Compound  Space group  System  Functional  Remark  Result  experimental value
CaRu2O6  Pmn21  -  DFT-r2SCAN  -  V/N 12 A^3/atom  -
MnNbF6  P-1  -  DFT-r2SCAN  -  ΔE_f -3.1 eV atom⁻¹  -
BaInSe2Cl  Pmc21  -  r²SCAN+rVV10  -  density ρ 4.95 g/cm³; energy relative to the most stable decomposition products 39 meV per atom; atomisation energy per atom 4.06 eV atom⁻¹  -
ZrCrSi  Pnma  -  DFT-r2SCAN  -  ΔE_f -0.6 eV atom⁻¹  -
Cs4Cu3(SeO3)4  P-1  -  r²SCAN+rVV10  -  V/N 20 A^3/atom  -
tellurium(IV) oxide (TeO2)  Ama2  -  DFT-HSE06  -  calculated minimum vertical gap between the valence and conduction bands 4.88 eV  TeO2 (alpha-TeO2 (paratellurite), P41212): smallest direct gap 3.79 eV (powder, diffuse reflectance spectroscopy)
Li2CoO3  Cmc21  -  r²SCAN+U  -  density ρ 3.14 g/cm³  -
Sm3Fe4ThO12  P1  -  DFT-HSE06  4f levels left out  calculated minimum vertical gap between the valence and conduction bands 1.90 eV  -
Na2MoO4  Fddd  -  DFT-r2SCAN  -  bulk modulus K 38 GPa  -
Th2MnSi3  P6/mmm  -  DFT-r2SCAN  -  density ρ 8.12 g/cm³; energy relative to the most stable decomposition products -35 meV per atom; atomisation energy per atom 5.54 eV atom⁻¹; N(E_F) 0.43 per eV per atom  -
CaOs2O6  R32  -  DFT-r2SCAN  -  net magnetic moment μ 0.0 μ_B/atom  -
lithium metagermanate (Li2GeO3)  Cmc21  compare: structure  RPBE  -  GGA-RPBE energy gap 3.60 eV  optical gap 6.0 eV
lanthanum orthotantalate (LaTaO4)  I41/a  -  DFT-PBE  -  V/N 14 A^3/atom  LaTaO4 (Cmc21): volume 13.72 Å³/atom (diffraction)
iron orthotantalate (FeTaO4)  P2/c  -  DFT-r2SCAN  -  calculated minimum vertical gap between the valence and conduction bands 1.91 eV  -
ThUPdPt5  P4/mmm  -  r²SCAN+rVV10  -  density ρ 17.85 g/cm³; energy relative to the most stable decomposition products 17 meV per atom; atomisation energy per atom 6.88 eV atom⁻¹; N(E_F) 0.51 per eV per atom  -
YMnGa  Amm2  -  DFT-r2SCAN  -  density ρ 5.77 g/cm³; atomisation energy per atom 3.85 eV atom⁻¹; N(E_F) 0.283 per eV per atom  -
Fe3VO6  Pna21  -  r²SCAN+U+rVV10  -  ΔE_f -1.9 eV atom⁻¹  -
BiSnBr2  P21/m  -  r²SCAN+rVV10  -  V/N 34 A^3/atom  -
Na2SiSe3  P-1  -  DFT-r2SCAN  -  bulk modulus K 13 GPa  -
ZnTa2S4  Pnnm  -  DFT-HSE06  -  calculated minimum vertical gap between the valence and conduction bands 1.23 eV  -
LuMn5Bi6  P-3m1  -  DFT-r2SCAN  -  maximum local magnetic moment 4.19 μ_B; μ_0M_s 0.76 T; absolute spin polarisation at the Fermi level 31 %; energy advantage of parallel spin alignment over the best alternative arrangement 12 meV per magnetic atom  -
β-trilithium vanadate  -  -  DFT-HSE06  -  calculated electronic band gap 5.8 eV  optical gap 3.87 eV (single crystal, UV-visible transmission edge)
dimanganese nitride (Mn2N)  P4/mmm  -  DFT-r2SCAN  -  maximum local magnetic moment 3.30 μ_B; μ_0M_s 0.00 T; absolute spin polarisation at the Fermi level 2 %; energy advantage of parallel spin alignment over the best alternative arrangement -143 meV per magnetic atom  Mn2N (orthorhombic, Pbcn): ordered moment 1.6 μB (for Mn, 120 K)
Cs2NaScH6  Fm-3m  -  G0W0 with the Bethe-Salpeter equation (from r²SCAN)  -  calculated optical gap E_opt from G_0W_0 plus the Bethe-Salpeter equation 4.36 eV; lowest direct exciton energy (G0W0+BSE) 4.36 eV; calculated excitonic binding energy entering the optical bandgap 1.44 eV  -
Cs2ThBr6  P-3m1  -  DFT-HSE06  -  calculated minimum vertical gap between the valence and conduction bands 5.26 eV  -
Hf3Co2Si3  Cmcm  -  DFT-PBE  -  calculated electronic band gap 0.0 eV  -
TiFeSi  Pnma  -  DFT-r2SCAN  -  maximum local magnetic moment 2.21 μ_B; μ_0M_s 0.58 T; absolute spin polarisation at the Fermi level 48 %; energy advantage of parallel spin alignment over the best alternative arrangement 23 meV per magnetic atom  -
monoclinic dibarium titanate  -  -  DFT-r2SCAN  -  V/N 18 A^3/atom  volume 17.65 Å³/atom (diffraction)
Sr3Fe2O5Cl2  I4/mmm  -  r²SCAN+U+rVV10  -  net magnetic moment μ 0.0 μ_B/atom  -
Er2NiBi2  R3m  -  DFT-r2SCAN  the crystal is unstable  negative of the reaction energy for O2 uptake 11.05 eV per molecule  -
Y4MgS7  Cm  -  DFT-r2SCAN  -  density ρ 3.39 g/cm³; atomisation energy per atom 5.48 eV atom⁻¹  -
LiFeS2  P1  -  r²SCAN+rVV10  -  density ρ 2.68 g/cm³; energy relative to the most stable decomposition products 48 meV per atom; atomisation energy per atom 4.06 eV atom⁻¹  -